Crystal, Space group, System, lab value, Method, Calculated minimum vertical band gap [eV]
ZrPCl, P-4m2, at 0.5 GPa, -, GW (G₀W₀@PBE), 1.367
calcium nitride fluoride, P-3m1, -, -, PBE, 1.627
CuAu-ordered Ga0.5Al0.5As, -, "(001) biaxial strain, ε = +1%", -, LDA, 0.945
bismuth selenochloride, Pnma, at p = 1.5 GPa, -, r2SCAN, 2.047
tetragonal rutile stannic oxide, -, "(001) biaxial strain, ε = +1.6%", unstrained SnO2 (P42/mnm): band gap 3.6 eV (0 K), HSE06@PBE, 2.559
ordered GaTe0.5Se0.25S0.25, -, "2D sheet, uniaxial Δa/a0 = +2%, with a the shortest lattice vector", -, HSE06@PBE, 2.226
silver antimony selenide, P3m1, at p = 2 GPa, -, AM05, 0.420
Al1 B1 N1 P1, P-6m2, applied [1-100]–[11-20] shear of +3%, -, PBE+D3(BJ), 0.912
c-boron nitride, -, -, "BN (hexagonal (h-BN), P63/mmc): smallest direct gap 6.4 eV (film, 300 K, photocurrent spectroscopy)", HSE06, 10.55
α-Ga2O3, R-3c, +3% biaxial strain in the (0001) plane, "unstrained Ga2O3 (α (corundum), R-3c): smallest direct gap 5.3 eV", HSE06@PBE, 3.810
titania, Fd-3m, "(001) biaxial strain, ε = +1.5%", "unstrained TiO2 (anatase, I41/amd): smallest direct gap 3.5 eV", PBEsol, 3.310
Os1 Se1 Te1, Pmn21, -, -, WC, 1.007